Calculated properties

Calculations on inverse trirutile Cr2WO6 (space group No. 136) with HSE06 yield a V/N of 10.3 Å³/atom. Experiment gives it a volume of 10.28 Å³/atom (diffraction).

With QSGW with the vertex, we obtain for scheelite-type BaWO4 (space group No. 88) a QP energy gap at the vertex-corrected QSGW level of 8.08 eV and an E_g^dir (QSGW + vertex) of 8.15 eV.

With HSE06, we obtain for In2GeTe (space group No. 122) a computed direct gap E_g^dir of 0.41 eV and a computed band gap in the presence of spin-orbit coupling of 0.23 eV.

With r2SCAN, we obtain for CdGa2SnAs4 (space group No. 121) a formation energy per atom of -0.30 eV/atom.

With r2SCAN, we obtain for ordered V3Sn0.5Si0.5 (space group No. 200) (remark: the magnetic order is undecided) a max. atomic moment of 0.17 μ_B, a magnetic polarization J of 0.15 T, a magnitude of the spin polarisation of the Fermi-level density of states of 46 % and an energy gain of the FM state over the most stable alternative spin configuration of 4 meV per magnetic atom.

Calculations on CuZn2GaTe4 (space group No. 121) with r2SCAN yield a ρ_calc of 5.76 g/cm³, an E_hull (compound itself excluded from the hull) of 5 meV/atom and an atomisation energy per atom of 2.80 eV/atom.

Calculations on Na2BeSe2(110) surface (space group No. 72) with r2SCAN yield a surface formation energy of 0.39 J/m^2.

Calculations on FeSi-type RuSi (space group P213) with r2SCAN yield a shear modulus of elasticity of 114 GPa and an E of 291 GPa.

Calculations on In2AsSe (space group No. 164) (NSP calculation) with r²SCAN+rVV10 yield a formation energy per atom of -0.47 eV/atom.

With r²SCAN+U, we obtain for MnMoO4 (space group C2/c) a net magnetization of 0.21 μ_B/atom.

With r2SCAN, we obtain for Sr3AsN (space group Pm-3m) a net magnetization of 0.00 μ_B/atom.

Calculations on ScSe5 (space group P-1) with r2SCAN yield a formation energy per atom of -0.70 eV/atom.

Calculations on C6ON4 (space group P21/c) with r²SCAN+D4 yield a formation energy per atom of 0.56 eV/atom.

Calculations on KScTe2 (space group No. 166) with r2SCAN yield a net magnetization of 0.00 μ_B/atom.

Calculations on Ti3PdO (space group I4/mcm) with r2SCAN (remark: the magnetic order is undecided) yield a max. atomic moment of 0.37 μ_B, a magnetic polarization J of 0.23 T, a magnitude of the spin polarisation of the Fermi-level density of states of 19 % and an energy gain of the FM state over the most stable alternative spin configuration of 4 meV per magnetic atom.

With r2SCAN, we obtain for Sc2Ti2O7(331) surface (space group No. 227) a surface formation energy of 0.97 J/m^2.

Calculations on BaIn4Se7 (space group No. 31) with DD-r²SCANH with spin-orbit coupling yield a bandgap difference (lowest direct − fundamental, DD-r2SCANH) of 0.00 eV.

With PET-OMat, by classical dynamics, we obtain for Cr3B4 (space group No. 71) (element: B, temperature: 1200, vacancies: 2) an activation energy for B diffusion with 2% B vacancies from MD with a universal potential of 0.95 eV.

With r²SCAN+rVV10, we obtain for Li2BeI4(101) surface (space group No. 121) a surface formation energy of 0.19 J/m^2.

With r²SCAN+rVV10, we obtain for ordered Cd0.8Zn0.2Te (space group No. 160) a ρ_calc of 5.75 g/cm³, an E_hull (compound itself excluded from the hull) of 14 meV/atom and an atomisation energy per atom of 2.46 eV/atom.

With r2SCAN, we obtain for α-cristobalite SiO2 (space group No. 92) a shear modulus of elasticity of 43 GPa and an E of 65 GPa. In the lab, it shows a shear modulus of 39.1 GPa (α-cristobalite, 298 K, isotropic average) and a Young's modulus of 65 GPa (low cristobalite, 296 K).

With r²SCAN+rVV10, we obtain for LiTlCl4 (space group No. 12) a V/N of 23.8 Å³/atom.

With r²SCAN+rVV10, we obtain for KLiSe (space group No. 129) a shear modulus of elasticity of 17 GPa and an E of 42 GPa.

Calculations on TaZn2Al (space group No. 123) with derived from VASP (r²SCAN) and from the RPA on formation and cohesion (on r²SCAN's orbitals) yield an absolute deviation of the functional's formation energy E_f from the RPA value of 0.021 eV/atom.